Comparing methods with experiment: C44

hcp Co. Calculations give 95.6 GPa with PBE, 85.2 GPa with r2SCAN and 119.3 GPa with LDA. In the lab it is 75.3 GPa (hexagonal, single crystal, 298 K, adiabatic).

rock-salt CoO (Fm-3m). Calculations give 67.15 GPa with PET-OMat-S (machine-learned potential), -39.85 GPa with PBEsol and -7.83 GPa with r2SCAN. In the lab it is 83 GPa (rock salt, single crystal) and 84 GPa (NaCl structure, single crystal).

fcc Sr. Calculations give 12.15 GPa with PBEsol, 10.81 GPa with r2SCAN and 10.99 GPa with PBE. Experiment gives 9.9 GPa (from measured phonon spectra).

Te (P3121). Calculations give 23.91 GPa with r2SCAN, 55.83 GPa with PBE and 45.53 GPa with PBEsol. Experiment gives 32.7 GPa (trigonal, single crystal, 298 K) and 31.3 GPa (single crystal, 295 K, sound velocity).

cubic SnTe. Calculations give 16.49 GPa with PBE, 17.7 GPa with PBE0 and 18.34 GPa with r2SCAN. In the lab it is 11.72 GPa (298 K).

zinc blende ZnS (F-43m). Calculations give 48.82 GPa with PBEsol+D3(BJ), 51.42 GPa with LDA and 48.57 GPa with PET-MAD-S 1.6+D3(BJ) (machine-learned potential). Experiment gives 46.13 GPa (cubic, single crystal, 298 K, constant E), 44.6 GPa (cubic), 44.8 GPa (zincblende) and 43.6 GPa (sphalerite, single crystal, 298 K).

Na (Im-3m). Calculations give 6.35 GPa with PBEsol, 6.2 GPa with HSE06 and 6.3 GPa with r2SCAN. Experiment gives 4.2 GPa (cubic, single crystal, 298 K, adiabatic), 4.19 GPa (single crystal, 299 K, low reliability) and 4.3 GPa (bcc, single crystal).

D022 TiAl3. Calculations give 101 GPa with HSE06, 98.05 GPa with PBEsol and 102.4 GPa with LDA. In the lab it is 92 GPa (tetragonal, single crystal).